DFT-PBE predicts that NbSiC2 (11-20) in No. 160 (4.8-Å-thick slab) has an average nearest-neighbour interatomic distance of 1.897 Å, a slab thickness between the outermost nuclei of 3.344 Å and a smallest interatomic separation of 1.829 Å.

optB86b-vdW gives a neutral V(Mo) center in TaMoS4 in No. 187 (cell size N_atoms = 24) (remark: doubtful) an electronic density of states near the Fermi level (within about 0.4 eV) of 0.685 states/eV per atom.

PBE+D3(BJ) predicts that a free-standing 2D crystal of Ga3Te2Se in No. 8 (1 layer thick) has an E_form of -0.30 eV/atom.

r2SCAN+D3(BJ) predicts that beta-Ge3N4 (0001) in No. 176 (7.8-Å-thick slab) has a VBM depth below vacuum of 6.19 eV.

r2SCAN+rVV10 gives a neutral As-on-In antisite (site 1 of 4) in In4GaAs5 in Cm (30-atom cell) (remark: doubtful) a net spin magnetic moment per cell of 0.220 μB and a largest atomic spin magnetic moment of 0.031 μB.

Experimentally, BaZr0.5Sn0.5O3 (alloy, Pm-3m) has a band gap of 4.2 eV (UV-vis diffuse reflectance at room temperature). HSE06@PBE gives Ba2ZrSnO6 in No. 123 a computed E_g of 3.99 eV.

DFT-PBE gives LuTaO4 (001) in No. 13 (5.2-Å-thick slab) a VBM depth below vacuum of 6.76 eV.

As measured, WSi2 (I4/mmm) has a = 3.212, c = 7.835 Å (MoSi2 type). DFT (LDA) predicts that tetragonal WSi2 has a cell parameter a of 3.188 Å and a c-axis lattice parameter of 7.776 Å.

PET-OMAD-S (machine-learned potential) predicts that ordered Ta0.5Nb0.5P in No. 7 has a mean atomic volume of 15.5 Å^3/atom.

RPBE predicts that AlTaO4 in C2/m (remark: doubtful: it includes the strain energy of another functional's geometry) has an E_form of -2.77 eV/atom.

PET-OMat-S (machine-learned potential) predicts that Fe4Mn2CoPt in No. 123 has an E_form of 0.04 eV/atom.

HSE06@PBE predicts that Ga2Al3NP4 in Cm has a computed E_g of 1.86 eV.

DFT-r2SCAN predicts that a neutral V(Ge) center (site 1 of 2) in Pt2Ge in No. 157 (27-atom supercell, Ge-rich conditions) (remark: doubtful: it includes the strain energy of another functional's geometry) has a formation energy of 2.15 eV.

DFT-PBEsol predicts that SrYTiB2O7 in No. 146 (remark: doubtful) has an electronic density of states near the Fermi level (within about 0.4 eV) of 0.246 states/eV per atom and a spin polarization near E_F of 89.74 %.

PET-OMAD-S (machine-learned potential) predicts that the (11-20) surface of Ga5P2As3 in R3m (8.0 Å film) has a surface energy of 0.71 J/m².

DFT-PBE predicts that the (010) surface of Pb5SSe4 in Immm (12.4 Å film) has a surface energy of 0.14 J/m².

Experiment gives SnSe2 (P-3m1) an electron affinity of 5.18 eV (n-type). HSE06@PBE gives a free-standing 2D crystal of CdI2-type SnSe2 (5 layers thick) an electron affinity of 5.14 eV.

PBE0@PBE predicts that ordered Ge0.5Si0.5O2 (001) in No. 14 (9.3-Å-thick slab) has a VBM depth below vacuum of 8.93 eV.

HSE06@PBE gives thenardite-type Ag2SO4 (010) (11.3-Å-thick slab) a computed lowest direct band-gap energy E_dir of 3.210 eV.

PBE+D3(BJ) gives a neutral Vac(V) center in VMoS2Se2 in No. 156 (cell size N_atoms = 24) an electronic density of states near the Fermi level (within about 0.4 eV) of 0.286 states/eV per atom, a spin polarization near E_F of -2.39 %, a net spin magnetic moment per cell of 0.545 μB and a largest atomic spin magnetic moment of 0.217 μB.

PBE+D3(BJ) gives a free-standing 2D crystal of CdI2-type HfSe2 (1 layer thick) an E_form of -1.23 eV/atom.

DFT-PBE predicts that the (100) surface of Hf2VC3 in C2/m (6.8 Å film) has an electronic density of states near the Fermi level (within about 0.2 eV) of 0.281 states/eV per atom.

PET-OMAD-S (machine-learned potential) gives Ta2NbC3 in No. 164 a C44 of 195.8 GPa.

MACE-MPA-0 (machine-learned potential) gives ordered MgS0.75Te0.25 in No. 38 an E_form of -1.23 eV/atom.